Formula; Space group; Case; Theory; Remark; Result; lab value
As₂Hg₂MnO₉; I4cm, tetragonal; -; PBE+U; -; magnetic moment 0.21 μ_B/atom; -
vanadium difluoride; P4₂/mnm, tetragonal; -1% (001) biaxial strain; MACE-MPA-0 (machine-learned potential); -; "E_strain 0.879 meV/atom; average in-plane stress (σxx + σyy)/2 (tensile > 0) -1.115 GPa"; -
MgY; P6̄m2, hexagonal; -; MEAM (force field); -; "isotropic shear modulus μ (Hill approximation) 20.87 GPa; isotropic Young's modulus in the Voigt–Reuss–Hill (VRH) scheme 53.06 GPa; energy relative to the CsCl-type phase 152.0 meV/atom; VRH Poisson's ratio 0.271; polycrystalline longitudinal sound velocity 4.489 km s⁻¹; transverse sound velocity vt of the polycrystalline aggregate 2.514 km s⁻¹"; MgY (Pm-3m): shear modulus 26.8 GPa (Voigt average from measured stiffnesses)
YMo6S8; R-3; -; DFT (LDA); -; "density ρ 5.960 g cm⁻³; average nearest-neighbor distance ⟨dNN⟩ 2.411 angstrom; unit-cell parameter a 8.901 angstrom; unit-cell parameter c 11.22 angstrom; Y-site bond length averaged over the 8 nearest neighbours 2.849 angstrom"; a = 9.08, c = 11.25 Å (rhombohedral, hexagonal axes)
alpha-quartz silicon dioxide; -; -; AM05; doubtful: it includes the strain energy of another functional's geometry; energy per atom referenced to the P43212 structure -17.47 meV/atom; -
HfLi₂NiS₄; P2/m, monoclinic; -; DFT (PBE); -; compression modulus 50 GPa; -
CPVW; R3m, rhombohedral; -; PET-OMAD-S (machine-learned potential); -; volume per atom 11.9 A^3/atom; -
Br₂CsTl; P3̄m1, trigonal; -; GW (G0W0 from PBE); -; calculated smallest direct gap 5.017 eV; -
CrGeTe₃; -; two-dimensional crystal, +3.2% in-plane biaxial strain; DFT (PBE); -; VBM depth below vacuum 5.35 eV; -
AlGaP₂; P4̄m2, tetragonal; with the lattice vectors of GaAlAs₂; DFT (PBE); without LO-TO splitting; maximum zone-center phonon frequency (no LO-TO splitting) 364 cm⁻¹; -
InO₄V₂; Fd3̄m, cubic; -; SevenNet-l3i5 (machine-learned potential); not the ground state; compression modulus 146 GPa; -
HfSiW; P3m1, trigonal; -; vdW-DF2; -; Debye temperature (elastic) 234.9 K; -
Cs2AgBiCl6 double perovskite; Fm-3m; -; DFT (r2SCAN); -; lowest Γ-point phonon frequency excluding acoustic modes (imaginary reported as negative) 14.60 cm⁻¹; -
sulphur; P3₁21, trigonal; -; DFT (PBE); doubtful; volume per atom 32.3 A^3/atom; S (Fddd): volume 25.78 Å³/atom (diffraction)
W3Hf5Si6Ge2; Pmm2; +2.4% uniaxial strain along [010]; LAK; -; volume per atom 17.2 A^3/atom; -
strontium pernitride; I4/mmm, tetragonal; -; DFT (PBEsol); -; "density ρ 4.348 g cm⁻³; average nearest-neighbor distance ⟨dNN⟩ 1.661 angstrom; unit-cell parameter a 3.769 angstrom; unit-cell parameter c 6.217 angstrom; Sr-site bond length averaged over the 10 nearest neighbours 2.687 angstrom"; a = 3.805, c = 6.296 Å (298 K, powder X-ray diffraction)
Br₆FeV; -; two-dimensional crystal, +1.6% in-plane biaxial strain; DFT (PBEsol); not the ground state; magnetic moment 0.76 μ_B/atom; -
Si₈Ti₃V; Pmm2, orthorhombic; -; DFT (PBE); -; density of states within about 0.4 eV of the Fermi energy 0.375 states/eV per atom; -
SSeZn₂; P3m1, trigonal; uniaxial strain ∥ [112̄0]: -0.75%; DFT (PBE); -; volume per atom 21.8 A^3/atom; -
Bi₃Sb; Cm, monoclinic; uniaxial strain ∥ [100]: +2.25%; DFT (PBE); -; volume per atom 36.1 A^3/atom; -
fluorite-type stannic oxide; -; -; DFT (PBEsol); -; "density ρ 7.663 g cm⁻³; average nearest-neighbor distance ⟨dNN⟩ 2.197 angstrom; unit-cell parameter a 5.074 angstrom; Sn-site bond length averaged over the 8 nearest neighbours 2.197 angstrom"; SnO2 (cassiterite, P42/mnm): density 6.95 g/cm³ (single crystal)
Ag₅Cd₄Mg; P4/mmm, tetragonal; -3% (110) biaxial strain; DFT (r2SCAN); -; "density of states within about 0.2 eV of the Fermi energy 0.234 states/eV per atom; E_strain 20.13 meV/atom; average in-plane stress (σxx + σyy)/2 (tensile > 0) -6.164 GPa"; -
Ni4HCl; P2/m; -; DFT (r2SCAN); -; calculated electronic band gap 0.00 eV; -
CMo₂Si; R3̄m, rhombohedral; -; DFT (r2SCAN); -; volume per atom 12.9 A^3/atom; -
Mo₂S₃Se; P3m1, trigonal; -; PET-MAD-S 1.6+D3(BJ) (machine-learned potential); -; volume per atom 18.5 A^3/atom; -
TiO2; Fd-3m; -; DFT (r2SCAN); -; volume per atom 24.3 A^3/atom; TiO2 (P42/mnm): volume 10.41 Å³/atom (diffraction)
GeO₆Si₂; C222, orthorhombic; (100)-plane biaxial strain: +3.6%, cell clamped out of plane; DFT (PBEsol); doubtful; reciprocal of the direction-averaged inverse hole effective mass 2.765 m0; -
CaMg₂Sb₂; P3̄m1, trigonal; (0001)-plane biaxial strain: +1.5%, cell clamped out of plane; DFT (PBEsol); doubtful; "mean electronic dielectric constant ε∞ 10.80; mean long-wavelength refractive index 3.286"; -
BaO₆PbTi₂; P4/mmm, tetragonal; -; MACE-MPA-0 (machine-learned potential); -; volume per atom 12.8 A^3/atom; -
IrNa₄O₆Ru; C2, monoclinic; -; DFT (PBEsol); -; magnetic moment 0.25 μ_B/atom; -
AsGe₂P; -; two-dimensional crystal; hybrid DFT (HSE06); doubtful; electron affinity 3.58 eV; -
TaZn₃; Pm3̄m, cubic; -; PET-OMat-S (machine-learned potential); without LO-TO splitting; maximum zone-center phonon frequency (no LO-TO splitting) 212 cm⁻¹; -